Calculated properties

* D019 MoCo3: RPBE D(E) averaged from about 0.2 eV below to about 0.2 eV above E_F 0.728 states/eV per atom, DOS spin polarization near E_F -11.08 %, maximum spin magnetic moment on a single atom 0.399 μB
* S (No. 154): PBE+D3(BJ) (remark: doubtful) lattice constant a 4.270 Å
* SrCd2Sb2, (11-20) film, about 9 Å thick: DFT-r2SCAN theoretical band gap E_g 0.99 eV
* willemite-II Si3N4 (I-43d), neutral N vacancy, 28-atom cell: PBE+D3(BJ) net spin magnetisation per cell 1 μB, maximum spin magnetic moment on a single atom 0.100 μB
* BaMg2Zn2Si3 (No. 115), neutral vacancy on the Zn sublattice, 32-atom cell: AM05 D(E) averaged from about 0.4 eV below to about 0.4 eV above E_F 0.232 states/eV per atom
* ScInO3 (No. 194), neutral Sc interstitial, 30-atom cell: SCAN theoretical maximum bandgap in the neighbourhood of the Fermi energy 1.506 eV, theoretical energy gap between occupied and unoccupied states 0.000 eV
* Ga3SbAs2 (P3m1), neutral Sb vacancy, 24-atom cell: DFT-PBE theoretical energy gap between occupied and unoccupied states 0.000 eV
* BaNiS2(100) surface (No. 129), 4.3 Å film: DFT-r2SCAN theoretical band gap E_g 0.00 eV
* beta-SnF2(001) surface (No. 19), 16.5 Å film: HSE06@PBE (remark: doubtful: the cells may differ in a second way, such as a distortion that only some of them made, so their differences needn't come from the stated change) theoretical band gap E_g 4.30 eV
* MgCdSn2O6 (No. 146), Al substitutional on Sn (site 2 of 2), 12.5% Al: DFT-PBEsol net spin magnetisation per cell 1 μB, maximum spin magnetic moment on a single atom 0.088 μB
* TaNiSi2 (Pmn21), (100) surface, 6.1 Å film: DFT-PBEsol work function Φ 4.41 eV
* Hf2ZrSnO8 (I-42m): DFT-PBE E_f -2.99 eV atom⁻¹
* La3Al11 (Immm): DFT-r2SCAN D(E) averaged from about 0.4 eV below to about 0.4 eV above E_F 0.334 states/eV per atom
* Sc2BiSbSe4Te2 (Cm), sheet, 1 layer: DFT-HSE06 theoretical minimum vertical band gap 1.922 eV
* Cu3Al (Pmmn): DFT-PBEsol (remark: doubtful: it includes the strain energy of another functional's geometry) E_f -0.19 eV atom⁻¹ [expt.: Cu3Al (phase not stated): formation enthalpy = -16.8 kcal/mol, or -0.182 eV/atom (298 K)]
* CaPd2Ge2 (I4/mmm), (100) surface, 4.4 Å film: optB88-vdW theoretical band gap E_g 0.00 eV [expt.: bulk CaPd2Ge2 (I4/mmm): band gap = 0 eV (a metal, no gap)]
* YSc2N3(010) surface (No. 71), 7.0 Å film: DFT-PBEsol (remark: doubtful: it includes the strain energy of another functional's geometry) surface energy 1.24 J/m2
* Hf2Zr2NbN5 (No. 160): DFT-PBE lattice constant a 3.217 Å, c-axis lattice parameter 39.19 Å
* Ta2O5(010) surface (No. 65), 13.0 Å film: DFT-PBE ionization potential (IP) 5.53 eV
* ordered In0.75Ga0.25As (No. 215), neutral In antisite on the As site, 32-atom cell: PBE+D3 (remark: doubtful: the moment doesn't fit the electron count, so bands are partly filled on this k-mesh) net spin magnetisation per cell 0.820 μB, maximum spin magnetic moment on a single atom 0.234 μB
* MoFe2B4(001) surface (No. 71), 18.8 Å film: DFT-PBEsol work function Φ 4.70 eV
* NbWSe2Te2 (No. 187): rVV10 lattice constant a 3.502 Å, c-axis lattice parameter 13.88 Å
* ScVS2Se2 (No. 156): PBE+D3(BJ) lattice constant a 3.329 Å, c-axis lattice parameter 12.48 Å
* MgSnPbBr6 (No. 149): DFT-r2SCAN max. Γ phonon freq. (computed cell) 190.8 cm-1, mixing energy relative to MgSn2Br6 and MgPb2Br6 in the P-31m structure 0.102 meV per atom
* Ge3C(11-20) surface (No. 160), 7.2 Å film: DFT-r2SCAN CBM depth below vacuum 4.36 eV
* ReFe3 (P63/mmc): DFT-PBE lattice constant a 5.083 Å, c-axis lattice parameter 4.048 Å
* LuRu2Si2 (No. 139), neutral Ru antisite on the Lu site, 25-atom cell: DFT-PBE average outward relaxation of the first-neighbor shell around the defect -0.006 Å, maximum displacement of a host atom from its unrelaxed position 0.078 Å
* half-Heusler ZrCoBi(110) surface, 4.4 Å film: DFT-PBE surface energy 1.31 J/m2
* ordered Ge0.875Si0.125 (No. 146): DFT-PBE (remark: doubtful) D(E) averaged from about 0.4 eV below to about 0.4 eV above E_F 0.177 states/eV per atom
* SnSi2(100) surface (No. 119), 8.3 Å film, hydrogen-capped: SCAN CBM depth below vacuum 3.66 eV
* Hg2ZnTe3 (No. 1), neutral vacancy on the Te sublattice (site 3 of 6), 24-atom cell: HSEsol theoretical maximum bandgap in the neighbourhood of the Fermi energy 1.111 eV, theoretical energy gap between occupied and unoccupied states 1.111 eV
* Ge3N4 (No. 159), O substitutional on N (site 3 of 4), 1 in 16: DFT-PBE theoretical maximum bandgap in the neighbourhood of the Fermi energy 1.609 eV, theoretical energy gap between occupied and unoccupied states 0.000 eV